MoCl6 [P-31m, No. 162], at 1 GPa | rVV10 | volume per atom: 23.4 A^3/atom
CsK2Cu3As2 [R-3m], at 8 GPa | hybrid DFT (HSE06) | volume per atom: 21.8 A^3/atom
SnSr3Li4GeN6 [Cm, No. 8] | DFT (LDA) | volume per atom: 13.3 A^3/atom
MoW2ZrSi8 [Pmmm, No. 47] | rMS-RPBEl | volume per atom: 14.2 A^3/atom
PtW2Ti [Ama2, No. 40] | optB88-vdW | volume per atom: 15.9 A^3/atom
ZnCsSb [P-6m2, No. 187] | hybrid DFT (HSE06) | volume per atom: 37.0 A^3/atom
Y3La [Pm-3m, No. 221] | DFT (PBEsol) | volume per atom: 31.9 A^3/atom
Cu3Rh [Immm] | hybrid DFT (HSE06) | volume per atom: 12.5 A^3/atom
Al2In2N3P [Cm, No. 8], +0.5% uniaxial strain along [001] | PET-OMat-S+D3(BJ) (machine-learned potential) | volume per atom: 15.1 A^3/atom
ordered Cd0.2Zn0.8Se0.4Te0.6 [R3m, No. 160], +1% uniaxial strain along [1-100] | PET-OMat-S (machine-learned potential) | volume per atom: 28.5 A^3/atom
Al2GaAs3 [I-4m2, No. 119], +2.4% biaxial strain in the (110) plane | DFT (PBEsol) | volume per atom: 23.4 A^3/atom
tungsten diphosphide [Cmc21, No. 36], -1% biaxial strain in the (100) plane | DFT (r2SCAN) | volume per atom: 14.6 A^3/atom; vs measured: unstrained WP2 (Cmc21): volume 14.64 Å³/atom (diffraction)
zinc metastannate [Amm2, No. 38] | MACE-MPA-0 (machine-learned potential) | volume per atom: 17.3 A^3/atom
BaAuSi [P-6m2] | optPBE-vdW | volume per atom: 27.8 A^3/atom
PtLi2K2O4 [C2/m, No. 12] | hybrid DFT (HSE06) | volume per atom: 12.0 A^3/atom
L10 PtCo [P4/mmm, No. 123], +2% uniaxial strain along [001] | MEAM (force field) | volume per atom: 13.6 A^3/atom; vs measured: unstrained PtCo (P4/mmm): volume 13.34 Å³/atom (diffraction)